Task: estimate the r2SCAN+rVV10 result for cesium tin fluoride [R3m].
Answer: D$_{calc}$ 4.69 g/cm³, energy relative to the most stable decomposition products 68 meV atom⁻¹ and energy of cohesion 4.08 eV atom⁻¹

Q: What does r2SCAN give for RuP$_{3}$ [Pnma]?
A: The rms Fermi velocity is 2.43 10⁵ m/s.

Q: What does r2SCAN+rVV10 give for BiInTeSe$_{2}$ [R3m]?
A: The ΔH$_{f}$ is -0.44 eV atom⁻¹.

Task: estimate the r2SCAN result for NaSrP [P$\bar{6}$2m].
Answer: effective mass of electrons 0.34 m₀

Q: What does r2SCAN give for BaTl$_{2}$ [Imma]?
A: The atomic volume is 34.3 Å^3/atom.

Q: What does r2SCAN give for Zr$_{3}$TiO$_{8}$ [P1] (remark: without LO-TO splitting)?
A: The ω$_{max}$(Γ) is 770 cm^-1.

Q: What does PBEsol give for NaBaPtH$_{5}$ [Imm2]?
A: The atomic volume is 14.3 Å^3/atom.

Q: What does HSE06 give for zinc germanium arsenide [P$\bar{4}$m2]?
A: The calculated direct band gap is 0.19 eV, the D$_{calc}$ is 5.26 g/cm³ and the energy relative to the most stable decomposition products is 30 meV atom⁻¹.
In the lab, ZnGeAs2 (I-42d) shows a band gap of 1.15 eV. In the lab, ZnGeAs2 (chalcopyrite, I-42d) shows a density of 5.32 g/cm³.

Q: What does r2SCAN give for Bi$_{2}$MgGeTe$_{5}$ [P3m1]?
A: The ΔH$_{f}$ is -0.36 eV atom⁻¹.

Task: estimate the derived from HSE06 and from r2SCAN's bands fitted to HSE06's (with spin-orbit coupling) result for Li$_{6}$BeO$_{4}$ [P4$_{2}$/nmc] (temperature: 300, bands: hse06, carriers: holes, doping: 19).
Answer: calculated energy gap including spin-orbit interaction 7.14 eV

Task: estimate the r2SCAN+rVV10 result for In$_{7}$Te$_{10}$ [R32].
Answer: effective hole mass m$_{h}$* along the direction of largest mass 2.75 m₀, separation ΔE between the top valence band and the next lower band at the hole band edge 0.27 eV, minimum CB to CB+1 separation ΔE$_{min}$ around the CBM 0.02 eV, minimum energy spacing between the highest and second-highest valence bands near the band edge 0.10 eV, absolute CBM offset between spin channels 0.00 eV and depth of the highest opposite-spin valence state below the valence band maximum 0.00 eV

Q: What does r2SCAN give for PbLaO2Cl [C2/m]?
A: The ΔH$_{f}$ is -2.58 eV atom⁻¹.

Task: estimate the PBEsol result for SrPdCd$_{2}$ [Cmcm].
Answer: atomic volume 23.2 Å^3/atom

Q: What does r2SCAN, averaged at 300 K give for thallium chloride [Fm$\bar{3}$m]?
A: The direction-averaged hole mass is 0.512 m₀.
As measured, TlCl (Pm-3m) has a hole mass of 0.98 m_e (along perpendicular to [100], polaron mass, X point, perpendicular to 100, cyclotron resonance).

Q: What does r2SCAN+rVV10 give for TlScS$_{2}$ [P6$_{3}$/mmc]?
A: The atomic volume is 22.8 Å^3/atom.

Q: What does G₀W₀@r2SCAN give for alpha-tin monosulfide [Pnma]?
A: The smallest vertical quasi-particle gap at the G₀W₀ level with an r²SCAN reference is 1.48 eV and the offset of the smallest direct gap above the band gap in G0W0 starting from r2SCAN is 0.21 eV.
When it is measured, the smallest direct gap is 1.3 eV (orthorhombic).

Task: estimate the r2SCAN, quasi-harmonic to first order result for Sn3Si [F-43m].
Answer: average linear CTE at 300 K (r2SCAN) 5.9 ×10⁻⁶ K⁻¹, mean α$_{L}$ (r²SCAN, 300–1000 K) 6.5 ×10⁻⁶ K⁻¹, average Grüneisen parameter at 300 K (r2SCAN) 0.71 and isochoric temperature derivative of pressure at 300 K from r2SCAN 0.88 MPa/K

Task: estimate the HSE06, on the structure from r2SCAN, of the electrons alone, at long wavelengths result for MgIn$_{2}$F$_{4}$ [I4/mmm].
Answer: HSE06 birefringence 0.091 and refractive index n (HSE06) 1.963

Task: estimate the a calculation of effective masses (r2SCAN on HSE06's structure, without spin-orbit coupling) result for MgSb2O6 [P312].
Answer: direction-averaged hole mass 2.87 m₀, electron DOS mass 0.25 m₀, lightest principal electron mass 0.25 m₀, heaviest principal electron mass 0.27 m₀, vertical energy gap from the conduction band edge to the next band up 5.00 eV and density of states effective mass of holes m$_{dh}$ 6.84 m₀

Q: What does r2SCAN+rVV10 give for AgAuTe4 [P2/c] (remark: only rough, in a semimetal)?
A: The intermediate-to-maximum principal plasma frequency ratio is 0.97.

Q: What does the static χ⁽²⁾, static, by perturbation theory give for Na$_{2}$H$_{4}$Te$_{2}$O$_{7}$ [P$\bar{1}$]?
A: The max. static d$_{eff}$ (all polarizations parallel) is 0.00 pm/V and the static powder d$_{eff}$ is 0.00 pm/V.

Q: What does HSE06 give for RbPH2 [P21/m]?
A: The atomic volume is 23.6 Å^3/atom.

Q: What does r2SCAN, of the electrons alone give for NaLiMoO$_{4}$ [Imma]?
A: The refractive index n is 1.734 and the optical birefringence is 0.035.

Task: estimate the r2SCAN result for FeSi4P4 [P1].
Answer: D$_{calc}$ 3.39 g/cm³, energy relative to the most stable decomposition products -24 meV atom⁻¹ and energy of cohesion 4.36 eV atom⁻¹

Q: What does HSE06 give for NbSeCl [R3m]?
A: The calculated E$_{g}$ is 1.12 eV.

Task: estimate the HSE06 result for Si$_{2}$AsH [Pnma].
Answer: calculated E$_{g}$ 1.86 eV

Q: What does r2SCAN give for potassium bromate [R3m]?
A: The atomic volume is 16.9 Å^3/atom.
Experiment gives it a volume of 16.95 Å³/atom (diffraction).

Task: estimate the r2SCAN result for LiPS2 [Cc].
Answer: calculated E$_{g}$ 1.43 eV

Task: estimate the PBEsol, Reuss's bound at 300 K result for Sc$_{2}$HfSnB [P4/mmm].
Answer: PBEsol-calculated K$_{Reuss}$ at 300 K 100.3 GPa

Task: estimate the HSE06 result for MgSnS$_{3}$ [R$\bar{3}$].
Answer: calculated direct band gap 2.50 eV

Q: What does mBJ give for Cs$_{2}$AlH$_{5}$ [I4mm]?
A: The calculated mBJ band gap indirectness (E$_{dir}$ − E$_{g}$) is 0.00 eV.

Task: estimate the r2SCAN result for Ti$_{2}$NbMo$_{2}$ [I4/mmm].
Answer: atomic volume 16.5 Å^3/atom